Simulation summary

Compound  Space group  Case  experiment  Theory  Remark  Result
As4 Ge1 Si1 Sn2  I4̄2m  -  -  DFT (r2SCAN)  -  volume 25.6 Å³ per atom
Ru2 Si1 V1  Fm3̄m  -  -  DFT (LDA)  not the ground state  calculated band gap 0.00 eV
wurtzite GaN  P63mc  +2% biaxial strain in the (10-10) plane  unstrained GaN (P63mc): volume 11.52 Å³/atom (diffraction)  GAM  -  volume 12.5 Å³ per atom
S5 Ti4  I4/m  -  -  DFT (LDA)  -  calculated band gap 0.00 eV
Ge1 Pt1 Ru3 Si3  P4mm  -  -  DFT (r2SCAN)  -  formation energy -0.38 eV per atom
Br1 Co1 O6 Sr1  P312  -1% uniaxial strain along [0001]  -  DFT (r2SCAN)  -  static dielectric constant 10.0
Ag2 In2 La1 Mg1  P3̄m1  on the lattice of SrMgAg2In2  -  hybrid DFT (HSE06)  -  calculated band gap 0.00 eV
Cl4 Co4 O1 S3  P3m1  on the lattice of Ir4S3OCl4  -  rVV10  -  mean distance to the nearest neighbour 2.230 Å; mean distance from the Co site to its first shell of neighbours 2.308 Å
lithium aluminum diselenide (LiAlSe₂)  R3̄m  -  -  BEEF-vdW  -  bulk modulus 51 GPa
Ag1 Na1 S1  F4̄3m  -  -  PET-OMAD-S (machine-learned potential)  -  volume 19.9 Å³ per atom
Y2NiMg  P4/mmm  on the lattice of Y2NiZn  -  DFT (r2SCAN)  -  density of states within about 0.2 eV of the Fermi level 0.632 states/eV per atom; Drude plasma energy (mean over directions) 3.985 eV; Drude plasma energy (in the basal plane) 4.315 eV; Drude plasma energy (along c) 3.224 eV; resistivity times mean free path, ρλ (mean over directions) 15.02 10⁻¹⁶ Ω m²; resistivity times mean free path, ρλ (in the basal plane) 13.08 10⁻¹⁶ Ω m²
As3 La3 Lu1 Sb3 Y2  Cm  -  -  r2SCAN+rVV10  -  density of states within about 0.4 eV of the Fermi level 0.125 states/eV per atom
Cd2Hg4TeS3Se2  P1  -  -  DFT-PBEsol  -  formation energy -0.30 eV per atom
SnGe4O9  C2  -  -  hybrid DFT (HSE06)  -  volume 12.9 Å³ per atom
As1 Ga5 N4  Imm2  -  -  DFT-PBEsol  -  lowest optical phonon at the zone centre (negative if imaginary) 80.75 cm⁻¹
Al3 Co6 Cr1 V2  Immm  -  -  DFT-PBEsol  -  density of states within about 0.4 eV of the Fermi level 0.723 states/eV per atom; spin polarisation near the Fermi level 59.87 %; shear modulus (Hill average) 108.1 GPa; Young's modulus (Hill average) 277.8 GPa; highest zone-centre vibration of the computed cell 385.6 cm⁻¹; largest spin moment on one atom 1.971 μB
Sc1 Y1 Zn6  P4/mmm  -  -  DFT-PBEsol  -  volume 16.3 Å³ per atom
Ni1 Pt1 Sr1  Imma  -  -  hybrid DFT (HSE06)  -  density of states within about 0.2 eV of the Fermi level 0.431 states/eV per atom
Bi2 Ca1 O6 Zr1  R3  at 6 GPa  -  hybrid DFT (HSE06)  -  calculated band gap 4.19 eV
Ba2 Ge2 Rh1 Ru1  P4̄m2  -1% uniaxial strain along [100]  -  DFT-PBEsol  -  calculated band gap 0.00 eV
Fe4 Mg1 Zr1  F4̄3m  -  -  DFT-PBEsol  -  elastic constant C44 97.89 GPa; largest spin moment on one atom 1.577 μB; Poisson's ratio (Hill average) 0.271; longitudinal speed of sound in a polycrystal 6.239 km/s; transverse speed of sound in a polycrystal 3.499 km/s; elastic Debye temperature 490.8 K
Ge3Sn5  P-43m  -  -  DFT (r2SCAN)  -  formation energy 0.04 eV per atom
O1 Y4  Pm3̄m  -  -  DFT (LDA)  -  volume 22.3 Å³ per atom
In1 O1 Sc3  Pm3̄m  -  -  DFT (LDA)  -  volume 16.4 Å³ per atom